- V13Pd3 (space group Amm2): DFT-r2SCAN volume 13.6 Å3/atom
- Rb3CeU2S6 (space group C2/m): r2SCAN+rVV10 volume 28.9 Å3/atom
- Au3In2Sb (space group Immm): DFT-r2SCAN volume 23.0 Å3/atom
- CuC4N2H4Cl2 (space group C2/m): r2SCAN+rVV10 volume 11.2 Å3/atom [experiment: volume 11.66 Å³/atom (293 K, diffraction)]